DFT results

* ZrMoC2 (space group R-3m), under uniaxial strain of -3.6% in the [0001] direction: optB88-vdW cell volume per atom 11.4 A^3/atom
* rock-salt LaP: LAK cell volume per atom 28.8 A^3/atom [measured: volume = 27.34 Å³/atom (diffraction)]
* A15 Ti3Ir (space group Pm-3n): GGA-PBEsol cell volume per atom 15.2 A^3/atom [measured: volume = 15.71 Å³/atom (diffraction)]
* Mo6PtAl (space group P-4m2), under uniaxial strain of -1.5% in the [100] direction: GGA-PBEsol cell volume per atom 15.0 A^3/atom
* Ge2SSe, 2D sheet: GGA-PBE lattice constant a 3.845 Å, ⟨dNN⟩ 2.470 Å, separation of the outermost nuclei along the surface normal 2.500 Å
* Si5C3 (space group Cm), +2.25% shear deformation between [001] and [010]: MEAM (force field) strain energy 1.820 meV/atom, tangential stress 2.043 GPa
* Ca3Li3SbPAs (space group P-6): MACE-MPA-0 (machine-learned potential) (remark: without LO-TO splitting) top zone-centre optical mode 335 cm⁻¹
* Na3Cl2Br (space group Immm): WC (remark: doubtful) harmonic mean of the directional hole effective masses 1.264 m_e